As measured, NiMn (P4/mmm) has a volume of 11.89 Å³/atom (diffraction).
Q: What does HSE06 give for NiMn (R-3m)?
A: The volume per atom is 13.8 Å^3/atom.

Task: estimate the optB88-vdW result for LiHSe (Cc) ([001] axis strained uniaxially by -1.6%).
Answer: elastic strain energy 0.380 meV per atom and uniaxial stress σ (positive in tension) -0.403 GPa

Task: estimate the r2SCAN result for Pb2CdSnS4 (R-3m).
Answer: hole effective mass (harmonic mean over directions) 0.330 m₀

Q: What does rev-vdW-DF2 give for Sn3SSe3Te2 (P3m1)?
A: The volume per atom is 28.2 Å^3/atom.

Task: estimate the r2SCAN+SOC result for Cd4S2SeTe (Amm2).
Answer: hole effective mass (harmonic mean over directions) 0.256 m₀

Task: estimate the PBEsol result for NaIBr2 (P63/mmc) (remark: doubtful).
Answer: static relative permittivity 7.8

Task: estimate the HSE06 result for PdNi2Ga (P4/mmm) (+0.8% isotropic strain within the (110) plane) (remark: doubtful: it relaxed to a cell whose proportions differ from the given one's by over 8%).
Answer: calculated band gap 0.00 eV

Task: estimate the r2SCAN result for Si3GeN4O2 (P1).
Answer: volume per atom 12.3 Å^3/atom

Task: estimate the HSE06 result for GaAl2BP4 (P3m1) (biaxially strained by +1.5% in the (0001) plane, cell otherwise fixed).
Answer: calculated smallest direct gap 1.448 eV

As measured, TaC (Fm-3m) has a volume of 11.04 Å³/atom (diffraction).
Task: estimate the PET-MAD-S 1.6 (machine-learned potential) result for B1 TaC.
Answer: volume per atom 11.1 Å^3/atom

Q: What does MACE-MPA-0 (machine-learned potential) give for MgPt2Al (I4/mmm)?
A: The C44 is 80.88 GPa, the Poisson's ratio (Voigt–Reuss–Hill average) is 0.341, the polycrystalline longitudinal sound velocity is 4.418 km/s, the polycrystalline shear wave velocity is 2.169 km/s and the θD from elastic constants is 293.4 K.

Task: estimate the MACE-MPA-0+D3(BJ) (machine-learned potential) result for Ba2LaRuO6 (P-1) (remark: not the ground state).
Answer: lowest Γ-point phonon frequency excluding acoustic modes (imaginary reported as negative) 41.31 cm⁻¹

Task: estimate the SevenNet-0 (machine-learned potential) result for Sc4SbS4 (I4/m).
Answer: enthalpy of formation -1.73 eV/atom

In the lab, unstrained CoPt3 (Cu3Au type, Pm-3m) shows an ordered moment of 1.64 μB (for Co, atomically ordered).
Task: estimate the TPSS result for CoPt3 (Pm-3m) (strained +1.2% in shear between [110] and [001]).
Answer: density of states within about 0.2 eV of the Fermi energy 1.050 states/eV per atom, ⟨vF⟩ 3.511 10⁵ m/s, spin polarization near the Fermi level -20.67 %, largest on-site spin moment 2.048 μ_B, elastic strain energy 0.841 meV per atom and τ 1.551 GPa

Q: What does HSE06 give for B4NPAs2 (Pm)?
A: The calculated smallest direct gap is 0.937 eV and the hole effective mass (harmonic mean over directions) is 0.299 m₀.

Task: estimate the HSE06 result for La4N2S3 (C2/c) (-1.5% uniaxial strain along [010]).
Answer: calculated band gap 2.58 eV

Task: estimate the HSE06 result for AgAlGeSe4 (I-4).
Answer: enthalpy of formation -0.58 eV/atom

Task: estimate the PBEsol result for Heusler ScCu2In (-2% isotropic strain within the (001) plane).
Answer: lowest Γ-point phonon frequency excluding acoustic modes (imaginary reported as negative) 121.0 cm⁻¹

Task: estimate the r2SCAN+rVV10 result for ZrTeH2 (R-3m) (remark: without LO-TO splitting).
Answer: maximum zone-center phonon frequency (no LO-TO splitting) 1221 cm⁻¹

Task: estimate the GLLB-SC result for Be2Mg2STe3 (Pmm2).
Answer: electron effective mass 0.39 m₀

Task: estimate the SevenNet-l3i5 (machine-learned potential) result for HfSc3In4 (I4/mmm).
Answer: VRH shear modulus G 27.68 GPa, aggregate Young's modulus Y (VRH) 74.08 GPa, C11 114.4 GPa, C12 47.65 GPa, C13 64.11 GPa and C33 106.8 GPa

Task: estimate the r2SCAN result for In2SiGeO7 (P21) (remark: doubtful: the cell and its end members may not have kept one structure).
Answer: ΔE_mix vs. P21/c In2Si2O7 and P21/c In2Ge2O7 5.462 meV per atom

Task: estimate the PBEsol result for CaMgTl2BrCl5 (P1) (at 2 GPa).
Answer: volume per atom 25.2 Å^3/atom

Task: estimate the PBEsol result for NbMo3CN (Imm2).
Answer: density of states within about 0.2 eV of the Fermi energy 0.419 states/eV per atom, VRH shear modulus G 165.9 GPa, aggregate Young's modulus Y (VRH) 418.3 GPa, orientationally averaged unscreened plasma frequency 3.571 eV, orientationally averaged ρλ figure of merit 17.21 10⁻¹⁶ Ω m² and Poisson's ratio (Voigt–Reuss–Hill average) 0.260

Task: estimate the HSE06 result for ordered Sc0.625Al0.375N (P4mm).
Answer: volume per atom 10.3 Å^3/atom

Task: estimate the r2SCAN result for Sn4CGe3 (P3m1).
Answer: density of states within about 0.2 eV of the Fermi energy 0.242 states/eV per atom

Q: What does rVV10 give for AgBiW2O8 (P-1)?
A: The electron effective mass is 1.03 m₀.

Q: What does HSE06 give for Cs4HFBr2 (P2/m)?
A: The calculated band gap is 4.31 eV.

Q: What does r2SCAN give for ScRhIr2 (P4/mmm)?
A: The enthalpy of formation is -0.67 eV/atom.

Q: What does PBEsol give for Li2Ca2BrCl5 (P1)?
A: The polycrystalline shear wave velocity is 2.220 km/s and the θD from elastic constants is 258.2 K.

Task: estimate the r2SCAN result for RbGaH4 (F-43m) (+0.5% isotropic strain within the (111) plane).
Answer: lattice parameter a 7.565 Å, ρ 2.443 g cm⁻³, mean NN distance 1.841 Å, distance from rubidium to the closest atom in its first coordination shell 3.139 Å, distance from rubidium to the furthest atom in its first coordination sphere 3.153 Å and lattice strain perpendicular to the (111) planes -0.389 %

Task: estimate the revTPSS result for SrSnS3 (R-3c).
Answer: volume per atom 24.2 Å^3/atom